Simulation summary

Task: estimate the r2SCAN+SOC result for RuFe2Nb9 (space group C2/m, no. 12) (biaxially strained by -1% in the (001) plane).
Answer: mean atomic volume 16.1 Å³ per atom

Task: estimate the vdW-DF2 result for Mg2SeTe (space group P4/mmm).
Answer: mean atomic volume 25.4 Å³ per atom

Q: What does HSE06 give for zinc-blende Sn0.5Ge0.5?
A: The mean atomic volume is 28.8 Å³ per atom.

Q: What does PBEsol give for Al2GaBP4 (space group R3m, no. 160) (biaxially strained by -2.4% in the (0001) plane)?
A: The mean atomic volume is 17.5 Å³ per atom.

Task: estimate the PET-OMat-S (machine-learned potential) result for orthorhombic TiBaO3.
Answer: mean atomic volume 13.6 Å³ per atom
When it is measured, the volume is 12.87 Å³/atom (diffraction).

Task: estimate the SevenNet-l3i5 (machine-learned potential) result for Ir2LaMgGe2 (space group P-3m1, no. 164).
Answer: mean atomic volume 18.7 Å³ per atom

Task: estimate the r²SCAN result for TiGeSi (space group Fdd2, no. 43).
Answer: mean atomic volume 14.9 Å³ per atom

Task: estimate the MS1 result for V2MoCr (space group F-43m) (-1.5% biaxial strain in the (001) plane).
Answer: mean atomic volume 13.0 Å³ per atom

Q: What does PBEsol give for Y2La3Cd (space group P4/mmm, no. 123)?
A: The mean atomic volume is 31.7 Å³ per atom.

Q: What does HSEsol give for omega-Zr (space group P6/mmm, no. 191)?
A: The mean atomic volume is 22.5 Å³ per atom.
Experimentally, Zr (Im-3m) has a volume of 23.72 Å³/atom (diffraction).

Q: What does PET-OMat-S (machine-learned potential) give for PbSn3Mo2 (space group Fmm2, no. 42)?
A: The mean atomic volume is 21.6 Å³ per atom.

Q: What does LDA give for Ga4InAs2Sb3 (space group Imm2, no. 44)?
A: The mean atomic volume is 26.6 Å³ per atom.